HSE06@PBE gives the (11-20) surface of delafossite AgGaO2 (space group R-3m) (9.0-Å-thick slab) an ionization energy of 6.24 eV. DFT (LDA) gives the (110) surface of CsCl-type CsI (space group Pm-3m) (6.4-Å-thick slab) an ionization energy of 5.21 eV. Experiment gives CsI (Pm-3m) an ionisation energy of 6.4 eV (photoemission threshold). DFT-PBEsol gives the (100) surface of Ti2CoAuGe2 (space group Pmn21) (7.6 Å film) an ionization energy of 4.61 eV. PBE0@PBE gives the (110) surface of ZnTe (space group F-43m) (6.6-Å-thick slab) an ionization energy of 6.17 eV. As measured, the (110) surface of ZnTe (F-43m) has an ionisation energy of 5.75 eV ((110) face). PBE+D3 predicts that the (001) surface of ordered Ge0.5Si0.5O2 (space group P21/c) (4.7-Å-thick slab) has an ionization energy of 8.23 eV. DFT (LDA) predicts that the (11-20) surface of CuPt-ordered GaAlAs2 (space group R3m) (6.1 Å film) has an ionization energy of 5.41 eV. HSE06@PBE predicts that an ultrathin sheet of Zn3Si2GeCl18 has an ionization energy of 8.63 eV. DFT-PBEsol gives the (110) surface of Pb2SSe (space group P2/m) (7.4 Å film) an ionization energy of 5.04 eV. DFT-PBEsol gives the (11-20) surface of MgHgZnS3 (space group P3m1) (7.9 Å film) an ionization energy of 6.05 eV. optB86b-vdW gives an ultrathin sheet of BiSbSeTe2 (space group R3m) (2L) (remark: doubtful) an ionization energy of 5.00 eV. PBE+D4 gives the (010) surface of Ga3PAs2 (space group Imm2) (18.0-Å-thick slab) an ionization energy of 4.97 eV. HSE06@PBE predicts that a sheet of Hf2PS2Cl (space group Pm) (1 layer) (remark: doubtful) has an ionization energy of 5.78 eV.